DFT results

| crystal | symmetry | case | functional | electron affinity [eV] | experimental value |
|---|---|---|---|---|---|
| BiSbTe3 | - | sheet | DFT (PBE) | 4.45 | - |
| 4H-SnS2 | No. 186 | isolated sheet, 2 layers | HSE06 hybrid DFT | 5.01 | SnS2 (P-3m1): electron affinity 4.16 eV (single crystal, 300 K, slight surface contamination, possible band bending, XPS and IPES) |
| AlN | Fm-3m | (110) surface, 8.6 Å film | DFT (PBE) | 3.49 | AlN (wurtzite, P63mc): electron affinity 1.9 eV (298 K) |
| LiBGeO4 | No. 82 | (100)-oriented surface, 11.3 Å film | DFT (PBE) | 3.62 | - |
| TiO2 | No. 180 | (10-11)-oriented surface, 7.8 Å film | DFT (PBEsol) | 4.48 | TiO2 (phase not stated): electron affinity 3.9 eV |
| GaAlP2 | No. 156 | (11-20)-oriented surface, 3.9 Å film | DFT (PBE) | 3.77 | - |
| ZrSe2 | Pca21 | (100) surface, 10.0 Å film | DFT (PBEsol) | 3.31 | ZrSe2 (P-3m1): electron affinity 5.02 eV ((001) face, photoemission threshold minus known band gap) |
| orthorhombic PbF2 | - | (010)-oriented surface, 7.7 Å film | HSE06@PBE | 1.89 | - |